Benchmark for Ru2TiGe (Fm-3m)

Debye temperature: calculated: PET-OMAD-S (machine-learned potential) 497.3 K; r2SCAN, from the elastic constants 512 K; GGA-PBEsol 499.6 K; r²SCAN 509.4 K | experiment: 487 K (polycrystal, calorimetric, low-temperature heat capacity)
Lattice constant a: calculated: GGA-PBE 6.081 Å; r²SCAN 6.039 Å; SCAN 6.017 Å; LDA 5.969 Å; revPBE 6.106 Å; r2SCAN+D3 6.012 Å; r2SCAN+D4 6.027 Å; HSE 6.01 Å; optB88-vdW 6.078 Å; revPBE+D3 5.987 Å; rVV10 6.124 Å; r2SCAN+rVV10 6.024 Å; PBE0 6.014 Å; GGA-PBEsol 6.012 Å | experiment: 6.034 Å (polycrystal, 300 K, powder X-ray diffraction)
Lattice thermal conductivity at 300 K: calculated: r²SCAN 26 W/(m K) | experiment: 11.2 W/(m K) (thermal conductivity, polycrystal, 300 K, less the electrons' part, PPMS thermal transport)